We ran HSE06 on LiMoTiZr (F4̄3m, cubic) and found that its theoretical electronic band gap is 0.0 eV.

We ran r2SCAN on AsB₅N₂P₂ (Imm2, orthorhombic) (remark: doubtful) and found that its orientationally averaged electronic relative permittivity ε_r,∞ is 7.889 and its directionally averaged long-wavelength refractive index is 2.809.

We ran PBEsol on Nowotny–Juza lithium zinc nitride (uniaxial strain ε = -0.5% along [111]) and found that its cell volume per atom is 10 Å3/atom. Measurements on unstrained LiZnN (F-43m) find a volume of 9.67 Å³/atom (diffraction).

When Al₃PdRh₂ (P3̄m1, trigonal) is calculated with TM, the DOS within ~0.4 eV of E_F is 0.494 states/eV per atom.

We ran r2SCAN on PdNiIn2 (P4/mmm) and found that its cell volume per atom is 16 Å3/atom.

We ran MACE-MPA-0 (machine-learned potential) on GaGe₂MgY (P3m1, trigonal) and found that its G_VRH is 29.20 GPa, its Young's modulus E in the Hill approximation is 74.37 GPa, its stiffness matrix element C11 is 96.35 GPa, its stiffness matrix element C12 is 30.04 GPa, its stiffness matrix element C13 is 36.51 GPa and its stiffness matrix element C33 is 93.02 GPa.

When LaAs₂ (lanthanum diarsenide) (P2₁/m, monoclinic) is calculated with HSE06, the cell volume per atom is 25 Å3/atom. In the lab, LaAs2 (Cc) shows a volume of 24.90 Å³/atom (295 K, diffraction).

When BaSrAg (I4mm) is calculated with HSE06, the cell volume per atom is 42 Å3/atom.

When InPd₂Ti (Fm3̄m, cubic) is calculated with rVV10, the stiffness matrix element C44 is 61.38 GPa and the ν_H is 0.403.

We ran HSE06 on Cl₃Cs₂IPb (I4mm, tetragonal) and found that its theoretical electronic band gap is 3.3 eV.

We ran LDA on wurtzite magnesium selenide (+2.25% strain along [11̄00], no Poisson relaxation) and found that its theoretical E_g^dir is 2.417 eV. Measurements on unstrained MgSe (zincblende, F-43m) find a band gap of 4.0 eV.

When Cd₃MgTe₇Zn₃ (R3m, rhombohedral) is calculated with PBEsol+D3(BJ), the reciprocal of the direction-averaged inverse hole effective mass is 0.210 m0.

We ran PBEsol on AuBS₂ (P2₁, monoclinic) (remark: doubtful) and found that its length of lattice vector c is 6.900 Å and its average of the 5 shortest interatomic distances from the Au site is 2.429 Å.

When Pb₃STe₃Zn (Amm2, orthorhombic) is calculated with HSE03, the theoretical electronic band gap is 1.1 eV.

When TiV₅ (C2/m, monoclinic) is calculated with PBEsol, the DOS within ~0.2 eV of E_F is 1.730 states/eV per atom.

When Al₂Ni (Fm3̄m, cubic) is calculated with PBEsol+DMFT, the largest persistent d-electron local moment in the paramagnet is 0.016 μ_B, the maximum equal-time d-shell moment is 0.925 μ_B and the quasiparticle mass renormalisation is 1.059.

When AlGa₄P₃Sb₂ (R3m, rhombohedral) (same cell size and shape as Ga₄AlAs₃Sb₂) is calculated with PBEsol (remark: without LO-TO splitting), the highest phonon wavenumber at q = 0 (without LO–TO splitting) is 404 cm⁻¹.

We ran HSE06 on Bi₃O₄Se₂Y (Amm2, orthorhombic) and found that its cell volume per atom is 18 Å3/atom.

When F₈InNi₂ (C2/m, monoclinic) (same cell size and shape as Pd₂InF₈) is calculated with LDA, the DOS within ~0.4 eV of E_F is 0.514 states/eV per atom, the spin polarization around the Fermi energy is -9.32 % and the maximum local spin moment is 1.142 μ_B.

We ran MACE-MPA-0 (machine-learned potential) on Pb3Sn2SeTe4 (R-3m) and found that its frequency of the lowest Γ-point optical mode (negative values denote imaginary frequencies) is 26.13 cm⁻¹.

We ran HSE06 on Ni₂Sc₂Si (Immm, orthorhombic) (remark: without LO-TO splitting) and found that its highest phonon wavenumber at q = 0 (without LO–TO splitting) is 370 cm⁻¹.

We ran r2SCAN on villiaumite (sodium fluoride) ((111) biaxial strain, ε = +3%) and found that its strain energy is 6.196 meV atom⁻¹ and its direction-averaged in-plane stress σ_ip (positive for tension) is 2.823 GPa.

When AlHNaSb (P6₃mc, hexagonal) is calculated with PET-OMat-S (machine-learned potential), the frequency of the lowest Γ-point optical mode (negative values denote imaginary frequencies) is 40.25 cm⁻¹.

When Hf2Sn2PtS10 (P-3m1) is calculated with rev-vdW-DF2 (remark: doubtful: it includes the strain energy of another functional's geometry), the formation energy from the elements is -1.0 eV atom⁻¹.